{"formula": "NbMoS4 (niobium molybdenum sulfide)", "sg": "P-6m2", "case": "S-site As (next to 3 Nb), 1 in every 16 substituted", "xc": "PBE+D3(BJ)", "unit-cell parameter a [Å]": 3.215, "c-axis length [Å]": 12.05, "mean dopant-site bond length (CN = 3) [Å]": 2.642, "relative change in volume per atom [%]": 0.198}
{"formula": "ordered Ga1.5Al0.5O3", "sg": "Cm", "case": "Ga-site Sn (site 1 of 3), 11.1% Sn-doped", "xc": "GGA-PBE", "unit-cell parameter a [Å]": 12.47, "b [Å]": 3.080, "c-axis length [Å]": 5.918, "mean dopant-site bond length (CN = 6) [Å]": 2.136, "relative change in volume per atom [%]": 4.035}
{"formula": "ordered Hg0.5Cd0.5S0.5Te0.5", "sg": "P-4m2", "case": "S-site Cl, 1 in every 8 substituted", "xc": "r²SCAN", "unit-cell parameter a [Å]": 4.476, "c-axis length [Å]": 12.38, "mean dopant-site bond length (CN = 4) [Å]": 2.976, "relative change in volume per atom [%]": 2.311}
{"formula": "Sn3S2Se4", "sg": "P3m1", "case": "Sn-site Nb (site 2 of 3), 1 in every 12 substituted", "xc": "r²SCAN+D3(BJ)", "unit-cell parameter a [Å]": 3.773, "c-axis length [Å]": 18.37, "mean dopant-site bond length (CN = 6) [Å]": 2.565, "relative change in volume per atom [%]": -0.428}
{"formula": "Ti2ReB2 (titanium rhenium boride)", "sg": "P4/mbm", "xc": "GGA-PBEsol", "unit-cell parameter a [Å]": 5.900, "c-axis length [Å]": 3.140, "lab value": "a = 5.898, c = 3.189 Å (diffraction)"}
{"formula": "Mn2IrGe (manganese iridium germanide)", "sg": "F-43m", "case": "Ge-site Sn, 1 in every 8 substituted", "xc": "GGA-PBEsol", "remark": "doubtful", "unit-cell parameter a [Å]": 5.887, "mean dopant-site bond length (CN = 8) [Å]": 2.645, "relative change in volume per atom [%]": 1.689}
{"formula": "chalcopyrite GaAgTe2", "case": "Ga-site Pb, 1 in every 8 substituted", "xc": "r²SCAN", "unit-cell parameter a [Å]": 6.426, "c-axis length [Å]": 12.24, "mean dopant-site bond length (CN = 4) [Å]": 2.982, "relative change in volume per atom [%]": 2.692}
{"formula": "NiAs-type ScTe", "sg": "P63/mmc", "case": "at a (0001) biaxial strain of +1%", "xc": "GGA-PBEsol", "unit-cell parameter a [Å]": 4.083, "c-axis length [Å]": 6.864, "lab value": "unstrained ScTe (NiAs type, P63/mmc): a = 4.12, c = 6.748 Å"}